Within WC, nickel oxide (R3̄m) (+1.2% (112̄0) biaxial strain) is found to have a net spin moment of 0.0 μB/atom.
Ir2NbVO8 (Pmmm) was studied in DFT-PBE, where its net spin moment equals 0.1 μB/atom.
Within DFT-PBEsol, Co1 Mn1 Ni5 Pt1 (Immm) is found to have a net spin moment of 1.1 μB/atom.
Al1 Ga2 Mn2 (Cmmm) was studied in DFT-PBEsol, where its net spin moment equals 1.0 μB/atom.
Within DFT-PBEsol, Co1 Ni1 O2 (R3̄m) (in the PdCoO₂ lattice) is found to have a net spin moment of 0.0 μB/atom.
manganese telluride (Fm3̄m) (ferromagnetic (111) planes stacked antiferromagnetically) was studied in TPSS, where its net spin moment equals 0.0 μB/atom.
Co2 Mn1 (I4/mcm) was studied in DFT-PBEsol, where its net spin moment equals 0.8 μB/atom.
Within PBE+U, Ba2 Cu1 Mn2 O5 (Cmmm) is found to have a net spin moment of 0.0 μB/atom.
Bi1 Fe3 Ga1 (R3̄m) (-1.6% (0001) biaxial strain) was studied in DFT-PBEsol, where its net spin moment equals 1.2 μB/atom.
Within DFT-PBE, EuTa2O6 (P4/mmm) (-0.8% biaxial strain in the (001) plane) is found to have a net spin moment of 0.8 μB/atom.
Co8 Mo1 Nb2 Ta1 (P4̄m2) was studied in rev-vdW-DF2, where its net spin moment equals 0.2 μB/atom.
La2TlCoO6 (P21/c) was studied in DFT-r2SCAN, where its net spin moment equals 0.0 μB/atom.
Within DFT-r2SCAN, Ag1 Ru3 (Pm3̄m) is found to have a net spin moment of 1.0 μB/atom.
Eu1 O6 Sr1 Ti2 (Fm3̄m) (at 12 GPa) was studied in WC, where its net spin moment equals 0.7 μB/atom.
Within DFT-r2SCAN, Cr1 F12 Ir1 K6 (R3̄m) is found to have a net spin moment of 0.1 μB/atom.
Hf1 S3 Se1 V1 (P3m1) was studied in rev-vdW-DF2, where its net spin moment equals 0.2 μB/atom.
ZnMn (Pm-3m) was studied in DFT-PBEsol, where its net spin moment equals 1.4 μB/atom.
Ge3 Mn1 Y1 (Cmmm) was studied in DFT-PBE, where its net spin moment equals 0.0 μB/atom.
RuFe2Pt (P4/mmm) (-0.8% uniaxial strain along [110]) was studied in DFT-PBEsol, where its net spin moment equals 0.0 μB/atom.
Within DFT-PBE, monoclinic Cr₃Te₄ (-3% (010) biaxial strain) is found to have a net spin moment of 1.4 μB/atom. When unstrained Cr3Te4 (monoclinic, C2/m) is measured, the saturation moment per atom is 0.986 μB.
Within DFT-r2SCAN, V3Pb2O9 (Cc) is found to have a net spin moment of 0.1 μB/atom.
LaFeO3 (R-3c) (spins ferromagnetic) was studied in DFT-PBE, where its net spin moment equals 0.6 μB/atom. As measured, LaFeO3 (orthorhombic perovskite, Pnma) has a saturation moment per atom of 0.0088 μB (single crystal, in a saturating field, weak ferromagnetic moment of canted antiferromagnet, bulk).
Within HSEsol, Nb1 S4 V1 (P6̄m2) (-2.4% (0001) biaxial strain) is found to have a net spin moment of 0.3 μB/atom.
Cl3 Rb1 V1 (P6₃/mmc) was studied in DFT (LDA), where its net spin moment equals 0.5 μB/atom.
B6 Eu4 Fe3 (R3̄m) was studied in PBE+U, where its net spin moment equals 1.7 μB/atom.
tetragonal perovskite PbVO₃ (ferromagnetic (001) planes stacked antiferromagnetically) was studied in DFT (LDA), where its net spin moment equals 0.0 μB/atom.
Within WC, Co3 F8 Zn1 (P2/m) (+3% [010] uniaxial strain) is found to have a net spin moment of 0.8 μB/atom.
Within DFT (LDA), Mn6SnGeC2 (P4/mmm) is found to have a net spin moment of 0.6 μB/atom. In the lab, MnSn0.166667Ge0.166667C0.333333 (alloy, Pm-3m) shows a saturation moment per atom of 0.144 μB (1.8 K, isothermal magnetization M(H)).
Within DFT (LDA), an atomically thin sheet of vanadium disulfide (in-plane εxx = εyy = -1.2%) (remark: doubtful) is found to have a net spin moment of 0.0 μB/atom.
Within DFT-PBEsol, vanadium dioxide (I4/mmm) (ferromagnetic (001) planes stacked antiferromagnetically) is found to have a net spin moment of 0.0 μB/atom.
Heusler MnRu₂Si (Fm3̄m) was studied in DFT-PBE (remark: not the ground state), where its net spin moment equals 0.8 μB/atom.
Within SCAN, Ru3 Si3 Ta2 V1 (Amm2) (in the Zr₂VRu₃Si₃ lattice) is found to have a net spin moment of 0.2 μB/atom.